Calculated properties

| compound | symmetry | system | expt. | method | volume [Å³/atom] |
|---|---|---|---|---|---|
| wulfenite (PbMoO4) | I41/a | - | volume 14.90 Å³/atom (diffraction) | optB86b-vdW | 14.8 |
| orthorhombic Au3In | Pmmn | [001] axis strained uniaxially by -3% | unstrained Au3In (Pmmn): volume 17.98 Å³/atom (diffraction) | DFT-HSE06 | 18.3 |
| monoclinic HfZr2O6 | Cm | - | - | DFT-r2SCAN | 13.6 |
| cubic TiV3C4 | Pm-3m | - | - | PET-OMAD-S (machine-learned potential) | 9.0 |
| Mg2SiO4 | Fd-3m | +3% uniaxial strain along [111] | unstrained Mg2SiO4 (Fd-3m): volume 9.36 Å³/atom (diffraction) | GAM | 9.8 |
| CrAu3 | Pm-3m | - | - | DFT-PBEsol | 16.5 |
| tetragonal SrCaO2 | I4_1/amd | - | - | PET-OMat-S (machine-learned potential) | 15.9 |
| Mg5CdTe6 | P31m | - | - | PET-OMAD-S (machine-learned potential) | 33.5 |